hybrid DFT (HSE06) gives MgLu2SiO6 (R-3) a computed lowest direct bandgap of 6.980 eV.
optB88-vdW gives TaMoSe3Te (P3m1, No. 156) (remark: doubtful: it includes the strain energy of another functional's geometry) a formation energy per atom of -0.62 eV atom⁻¹.
HISS gives NiPt (Pm-3m) (on the lattice of NiAl) (remark: without LO-TO splitting) a highest Γ-point phonon frequency of 301 cm-1.
HISS predicts that VPt3 (Pm-3m) has a softest optical mode frequency at q = 0 (negative if unstable) of 127.1 cm-1.
BEEF-vdW predicts that PdPtTe10 (P-1) has a formation energy per atom of -0.10 eV atom⁻¹.
DFT (r2SCAN) gives Ta5Fe (P4/mmm) a volume of 16.9 Å³ per atom.
hybrid DFT (HSE06) predicts that PdPtF6 (R-3) (+0.5% uniaxial strain along [0001]) (remark: doubtful: it relaxed to a cell whose proportions differ from the given one's by over 8%) has a computed energy band gap of 0.00 eV.
vdW-DF2 gives Sn4Se3S5 (Cm) (remark: doubtful) an effective mass of electrons of 0.39 m0.
DFT (r2SCAN) gives Rb2MnGeS4 (I-42m, No. 121) an ω_max(Γ) of the simulation cell of 385.8 cm-1 and a largest atomic spin magnetic moment of 4.409 Bohr magnetons.
DFT-PBEsol predicts that GaSiO3 (P-31m, No. 162) has a softest optical mode frequency at q = 0 (negative if unstable) of 182.9 cm-1, an average high-frequency dielectric constant of 3.553, an orientationally averaged refractive index in the long-wavelength limit of 1.885 and a signed birefringence (nε − nω) of 0.083.
In the lab, unstrained NbNi3 (I4/mmm) shows a volume of 12.14 Å³/atom (diffraction). r²SCAN+rVV10 gives D022 NbNi3 (+1% strain applied along the [001] axis) a volume of 12.0 Å³ per atom.
Measurements on GeO2 (P42/mnm) find an electronic permittivity of 4.4 (along c). Measurements on GeO2 (amorphous) find a refractive index of 1.607 (at 589 nm). DFT (r2SCAN) predicts that GeO2 (C222_1, No. 20) has a softest optical mode frequency at q = 0 (negative if unstable) of -55.07 cm-1, an average high-frequency dielectric constant of 2.603 and an orientationally averaged refractive index in the long-wavelength limit of 1.613.